DFT results

r2SCAN gives NbZr₄C₅ (space group R3̄m) a shear modulus G of 184 GPa and a Young's modulus of 442 GPa. r2SCAN predicts that CoScB₄ (space group Pbam) has a calculated electronic band gap of 0.0 eV. r2SCAN predicts that As₂TeSe₂ (space group R3m) has a total magnetic moment per atom of 0.0 μ_B/atom. r2SCAN gives Hf₆CN₂ (space group P3̄1m) a total magnetic moment per atom of 0.0 μ_B/atom. r2SCAN+rVV10 gives Bi₂Ra₄O (space group I4mm) a shear modulus G of 18 GPa and a Young's modulus of 46 GPa. In the lab, RhMg (Pm-3m) shows a volume of 14.88 Å³/atom (diffraction). r2SCAN+rVV10 gives B2 RhMg a mean atomic volume of 15 Å3/atom. r2SCAN+U gives TaTiFeO₆ (space group P4₂nm) a mean atomic volume of 11 Å3/atom. r2SCAN, with independent particles gives Ga₄Ta₂C₅ (space group R3̄m) a thin-film extinction coefficient (k) at λ = 365 nm of 1.65 and a thin-film refractive index (n) at λ = 365 nm of 2.90. r2SCAN+rVV10 predicts that Cd₂AsI (space group Pna2₁) has a total magnetic moment per atom of 0.0 μ_B/atom. r2SCAN predicts that TlY5Te5 (space group C2/m) has a phonon MFP at 50% of cumulative κL at 300 K from the Boltzmann transport equation with r2SCAN of 27.5 nm and a four-phonon contribution to the total scattering rate of heat-carrying phonons at 300 K (BTE, r2SCAN) of 11.6 %. r2SCAN+DMFT at 600 K gives popovite (Cu₅O₁₀As₂) (double counting: following, kelvin: 600) a magnetic-ion contribution to the states at the poorer edge of the DMFT gap (0 if there is no gap or a wide band sets it) of 54 %. r2SCANh gives Al₃AgAs₂Te₂ (space group P4̄m2) an electronic contribution to the dielectric constant of 7.58, a frequency of the lowest Γ-point optical mode of 35 1/cm and a highest optical phonon frequency for q → 0 including the nonanalytic term of 384 1/cm. r2SCAN gives Bi₂Sc₃Te (space group I4/mmm) a shear modulus G of 38 GPa and a Young's modulus of 96 GPa. r2SCAN+rVV10 predicts that Y₂GeTe₄ (space group C2/m) has an incompressibility of 38 GPa. r2SCAN+U predicts that MoGaO₃ (space group C2/c) has a calculated electronic band gap of 2.2 eV. HSEsol predicts that BeCd₃Te₄ (space group I4̄2m) has an electronic contribution to the dielectric constant of 7.21, a frequency of the lowest Γ-point optical mode of 44 1/cm and a highest optical phonon frequency for q → 0 including the nonanalytic term of 446 1/cm. Meep, on r2SCAN gives ZnBa₃O (space group Pm3̄m) a wire-grid extinction ratio (ER) at λ = 193 nm of 2.0 dB and a wire-grid polarizer transmittance at 193 nm of 22 %. PBEsol predicts that Co₃Mn₂Si (space group P6₃/mmc) has an incompressibility of 198 GPa. r2SCAN predicts that LaGeBO5 (space group P31) has an incompressibility of 143 GPa. r2SCAN+rVV10 gives LiSO₃F (space group C2/m) a total magnetic moment per atom of 0.0 μ_B/atom. r2SCAN+D4 predicts that pilsenite (Bi₄Te₃) (remark: only rough, in a semimetal) has a ratio of the two largest principal plasma energies (smaller/larger) of 1. a learned potential, harmonic, on a structure that the potential relaxed and DFT didn't predicts that GaGd₃O₆ (space group Cmc2₁) has a wavenumber of the lowest-lying q = 0 optical phonon computed with an ML potential (negative for an unstable mode) of 74 1/cm, a MLIP highest zone-center phonon frequency without the non-analytical correction of 667 1/cm, a lowest phonon frequency at cell-doubling wavevectors from a machine-learning potential (negative if imaginary) of 60 1/cm, an imaginary soft-mode frequency from an ML potential (most negative value, 0 if none) of 0 1/cm, a highest phonon wavenumber calculated with a machine-learning force field of 671 1/cm and a first moment of the normalised phonon DOS from a machine-learned potential of 318 1/cm. r2SCAN predicts that CsNdNb2O7 (space group Pmc21) has an incompressibility of 75 GPa. r2SCAN gives Ga₅Sr (space group P6/mmm) a shear modulus G of 14 GPa and a Young's modulus of 39 GPa. Boltzmann equation in r2SCAN+U predicts that Cu₆GdNaO₈ (space group Pm3̄) (remark: without scattering by spins) has a ratio of κph along the most conductive direction to that along the least conductive (300 K, Boltzmann equation, r²SCAN+U) of 1.00, a minimum over directions of the lattice thermal conductivity κl at 300 K from Boltzmann transport using r2SCAN with a Hubbard U correction of 12.44 W/m·K and an orientation-averaged phonon thermal conductivity at T = 300 K from r²SCAN+U Boltzmann transport calculations of 12.44 W/m·K. r2SCAN predicts that WNb₅ (space group Cmmm) has a shear modulus G of 30 GPa and a Young's modulus of 85 GPa. the Boltzmann equation for a metal (on r2SCAN's electron-phonon coupling, with PBEsol's spin-orbit correction) gives SnMg₂Sc (space group P4/mmm) an electron MFP at 300 K (r²SCAN, incl. SOC correction if any) of 17.5 nm, a r2SCAN electron-phonon resistivity at 300 K, SOC-corrected where applicable of 10.28 micro-ohm cm, a r2SCAN square-wire resistivity ρ (w = 8 nm, T = 300 K, any SOC correction included) of 29.7 micro-ohm cm, an electron Drude lifetime τD at T = 300 K from r2SCAN, with spin–orbit correction if any of 22.7 fs, a resistivity anisotropy ρ_max/ρ_min (r2SCAN, with any spin-orbit correction) of 1.20 and a r2SCAN electron-phonon resistivity at 300 K in the lowest-resistivity direction, including any SOC correction of 9.71 micro-ohm cm. r2SCAN gives the (101) surface of KY(SeO3)2 (space group Pnma) an E_vac − E_VBM of 5.5 eV. r2SCAN+U predicts that the (0001) face of layered CrLiO₂ has an E_vac − E_VBM of 2.8 eV. Experiment gives MoCaSr2O6 (P21/c) a band gap of 2.7 eV (powder, diffuse reflectance). r2SCAN predicts that monoclinic double perovskite MoCaSr₂O₆ has a calculated electronic band gap of 2.8 eV. Boltzmann equation in r2SCAN, with Ba's mass set to 40.1 predicts that BaGe2O5 (space group Cmce) (temperature: 300, mass of: Ba, mass: 40.1) has a wave-like tunneling fraction of the lattice thermal conductivity at 300 K from the Boltzmann transport equation in r2SCAN with the mass of one element altered of 6.89 %, a relative weight of four-phonon processes in the scattering of heat-conducting phonons at 300 K after changing the mass of one atomic species (r2SCAN Boltzmann transport) of 4.7 %, a phonon mean free path at 50% cumulative lattice thermal conductivity at 300 K (BTE, r2SCAN, one element's mass changed) of 26.0 nm, a lattice thermal conductivity along the a axis at 300 K from the Boltzmann transport equation in r2SCAN with the atomic mass of one element changed of 7.64 W/m·K, a b-axis lattice thermal conductivity at 300 K (BTE, r2SCAN) with the atomic mass of one element changed of 6.79 W/m·K and a κL along c at 300 K (r2SCAN BTE, mass of one atomic species changed) of 2.71 W/m·K. G0W0@r2SCAN (with r2SCAN's spin-orbit coupling added) predicts that ordered InAs₀.₂₅P₀.₇₅ (space group Amm2) has a calculated G0W0+SOC direct band gap of 1.00 eV and a calculated difference between the direct and fundamental band gaps (G0W0+SOC) of 0.00 eV.